Calculated properties

MACE-MPA-0 (machine-learned potential) predicts that Ge3Si [C2/m] (+1.5% strain applied along the [100] axis) has a volume of 22.7 Å³ per atom. PBEsol gives Ti3Co3NiPtAl2 [Cm] a volume of 12.9 Å³ per atom. r²SCAN gives Nb4Mo3Ru [Pmmm] ((001) in-plane biaxial strain of +2%) a volume of 16.8 Å³ per atom. HSE06+D3 gives SbNS2Cl6 [Immm] a volume of 27.4 Å³ per atom. In the lab, it shows a volume of 26.22 Å³/atom (diffraction). PBEsol predicts that Y3PtAg2 [P4/mmm] has a volume of 22.1 Å³ per atom. SevenNet-l3i5 (machine-learned potential) predicts that NiAl4 [P3121] has a volume of 15.8 Å³ per atom. PET-OMat-S (machine-learned potential) predicts that CsNbCl6 [F-43m] has a volume of 37.7 Å³ per atom. CHGNet 0.3.0 (machine-learned potential) gives Mg3BeN2O [P4/mmm] a volume of 10.4 Å³ per atom.